GaInNi4Ti2 (P4/mmm) | PBEsol | lowest optical phonon at the zone centre (negative if imaginary): 78.77 cm⁻¹
MgCa4Se5 (R-3m) | PBEsol | formation energy: -1.88 eV per atom
ZnSrGe2O6 (R-3) | r2SCAN | hole mass (harmonic mean over directions): 2.241 m_e
YBa5C6 (C2/m), at 1 GPa | TM | calculated band gap: 0.00 eV
Rh5Fe2Si (Pbam) | r2SCAN | bulk modulus: 236 GPa
Ba2NiP2 (I4/mmm), at 3 GPa | PBEsol | spin polarisation near the Fermi level: -9.03 % | largest spin moment on one atom: 0.296 μB
ferroelectric thiourea (CH4N2S), at 4 GPa | HSE06+BSE | binding energy of the lowest direct exciton: 0.778 eV | refractive index at 589 nm with excitons: 2.142
MgCdSe2 (P3m1), +3.6% shear strain between [11-20] and [1-100] | PET-OMat-S+D3(BJ) (machine-learned potential) | energy relative to the unstrained cell: 1.489 meV/atom | shear stress: 0.488 GPa
In3PtLaMg (Pmma) | MACE-MPA-0 (machine-learned potential) | shear modulus (Hill average): 27.66 GPa | Young's modulus (Hill average): 72.91 GPa | Poisson's ratio (Hill average): 0.318 | longitudinal speed of sound in a polycrystal: 3.556 km/s | transverse speed of sound in a polycrystal: 1.838 km/s | elastic Debye temperature: 213.1 K
Mn2CoSi3 (Cmmm), +4.5% uniaxial strain along [100] | r2SCAN | volume: 13.7 Å³ per atom
Y2Sc2BiSe3 (Cmmm) | PBEsol | elastic Debye temperature: 288.5 K
Al4CaBaO8 (Pm), -2.25% biaxial strain in the (100) plane | SCAN | onset of strong absorption (10 per μm): 5.961 eV | reflectance at 589 nm: 8.518 % | refractive index at 589 nm: 1.824 | extinction coefficient at 589 nm: 0.000 | refractive index at 193 nm: 2.141 | extinction coefficient at 193 nm: 0.262
AlPt2Pd4La2 (C2/m), +3.6% uniaxial strain along [001], other dimensions held | r²SCAN-L | calculated band gap: 0.00 eV
high quartz (silica), -1.6% uniaxial strain along [0001] | HSE06@PBE | calculated smallest direct gap: 7.798 eV; vs measured: unstrained SiO2 (P42/mnm): optical gap = 8.75 eV (single crystal, 290 K, optical absorption threshold)
Cr3V5 (P4/mmm), -1% uniaxial strain along [110] | r2SCAN | volume: 12.4 Å³ per atom
Pt4Co4Ge (I4/mmm) | LDA | elastic constant C13: 209.3 GPa | elastic constant C33: 346.0 GPa | elastic constant C44: 144.7 GPa | largest spin moment on one atom: 1.546 μB | magnetocrystalline anisotropy (positive for an easy axis): 0.317 meV/atom | magnetocrystalline anisotropy per volume (positive for an easy axis): 4.026 MJ/m³
TaS2 (Pa-3) | OFR2 | density of states within about 0.4 eV of the Fermi level: 0.873 states/eV per atom
Ti3Si5Ge (C2), -2.25% uniaxial strain along [100] | r2SCAN | density of states within about 0.2 eV of the Fermi level: 0.387 states/eV per atom | energy relative to the unstrained cell: 7.311 meV/atom | uniaxial stress, positive in tension: -7.443 GPa
Ta4Nb2C3 (P3m1) | PBEsol | density of states within about 0.2 eV of the Fermi level: 0.250 states/eV per atom | shear modulus (Hill average): 136.3 GPa | Young's modulus (Hill average): 348.0 GPa | elastic constant C11: 473.6 GPa | elastic constant C12: 161.1 GPa | elastic constant C13: 142.4 GPa
MgRbP (P4/nmm) | HSE06 | volume: 26.8 Å³ per atom
Y4In3GaO12 (P-1) | r2SCAN | electron effective mass: 0.41 electron masses
C7H5Br2NO2 (P-1), at 1 GPa | r²SCAN+D3(BJ)-ATM | calculated band gap: 2.83 eV
C3I3Sb3 (R-3c), at 3 GPa | HSE06+D3 | calculated smallest direct gap: 1.427 eV | hole mass (harmonic mean over directions): 0.707 m_e
SnCs2Br4I2 (I4/mmm) | r2SCAN | shear modulus (Hill average): 5.86 GPa | Young's modulus (Hill average): 14.89 GPa | elastic constant C11: 18.75 GPa | elastic constant C12: 5.08 GPa | elastic constant C13: 8.61 GPa